{"compound": "KNbO3 (potassium metaniobate)", "space_group": "P4mm", "system": "-1.5% uniaxial strain along [001]", "experimental value": "unstrained KNbO3 (orthorhombic perovskite, Amm2): highest zone-centre phonon = 602 cm⁻¹ (ceramic, 300 K, Raman scattering)", "method": "PET-MAD-S 1.6 (machine-learned potential)", "remark": "without LO-TO splitting", "maximum zone-center phonon frequency (no LO-TO splitting) [cm^-1]": 582}
{"compound": "Ba2Ga3Sn", "space_group": "Pmm2", "method": "PET-OMat-S (machine-learned potential)", "formation energy from the elements [eV per atom]": -0.52}